According to revTPSS, L12 Pt3Sn in Pm-3m (+2% uniaxial strain along [111]) has a mean atomic volume of 16.1 Å³ per atom. Experimentally, unstrained Pt3Sn (Pm-3m) has a volume of 16.00 Å³/atom (diffraction).
At the PET-OMat-S (machine-learned potential) level, Rh2Ni3 in #71 (-0.75% equibiaxial strain in (001)) shows a mean atomic volume of 12.1 Å³ per atom.
According to MACE-MPA-0 (machine-learned potential), VNi3Si2 in #187 has a mean atomic volume of 11.5 Å³ per atom.
At the r2SCAN level, Co2Ga3 in #164 shows a mean atomic volume of 13.3 Å³ per atom.